Crystal	Symmetry	measured	Theory	Volume per atom [Å³/atom]
t-tellurium	-	volume 33.77 Å³/atom (diffraction)	PBE	34.7
gray tin (tin)	-	volume 34.19 Å³/atom (diffraction)	PET-OMAD-S (machine-learned potential)	34.8
GeSi2N4	P21/m	-	GFN1-xTB (tight binding)	11.8
B1 indium phosphide	-	InP (F-43m): volume 25.03 Å³/atom (diffraction)	MACE-MPA-0 (machine-learned potential)	21.1
HfS4Sn	C2/m, no. 12	-	PBE+D3(BJ)	22.2
Al5InN6	P31m, no. 157	-	r2SCAN	11.1
iron	Fm-3m, no. 225	Fe (Im-3m): volume 11.73 Å³/atom (diffraction)	MACE-MPA-0 (machine-learned potential)	10.3
K2La2O12SnZr3	I4mm, no. 107	-	PBE	14.2
CaP2Zn2	C2/m, no. 12	CaP2Zn2 (P-3m1): volume 19.31 Å³/atom (diffraction)	PBEsol	18.5
D019 Co3W	P63/mmc, no. 194	volume 11.69 Å³/atom (diffraction)	PBE	11.6
AgAuMg2	P4/mmm, no. 123	-	SevenNet-l3i5 (machine-learned potential)	18.3
CoSiTi	Pnma, no. 62	-	PBEsol	12.6
zinc-blende cadmium telluride	F-43m, no. 216	volume 34.01 Å³/atom (diffraction)	PET-OMAD-S (machine-learned potential)	34.3
CSi6Sn	P-42m, no. 111	-	GFN1-xTB (tight binding)	19.7
smithsonite (zinc carbonate)	R-3c, no. 167	volume 9.39 Å³/atom (diffraction)	r2SCAN	9.3
HfSi4Zr	Pmma, no. 51	-	PBE	16.6